Computed values

cubic ZrCaO3 (Pm-3m, No. 221) was studied in DFT (PBE) (remark: without LO-TO splitting), where its ω_max(Γ) equals 582 cm-1.
Within PBE+D3(BJ), zinc blende CdTe (F-43m, No. 216) (+3.6% uniaxial strain along [001]) (remark: without LO-TO splitting) is found to have an ω_max(Γ) of 143 cm-1. Measurements on unstrained CdTe (F-43m) find a highest zone-centre phonon of 141 cm⁻¹ (Raman scattering).
orthorhombic Ni2Fe3 (Fmmm, No. 69) was studied in MACE-MPA-0 (machine-learned potential) (remark: without LO-TO splitting), where its ω_max(Γ) equals 274 cm-1.
rutile IrO2 (-3% uniaxial strain along [110], other dimensions held) was studied in DFT (PBEsol) (remark: without LO-TO splitting), where its ω_max(Γ) equals 837 cm-1. Experiment gives unstrained IrO2 (rutile, P42/mnm) a highest zone-centre phonon of 752 cm⁻¹ (A1g, highest of Raman-active modes only, Raman scattering).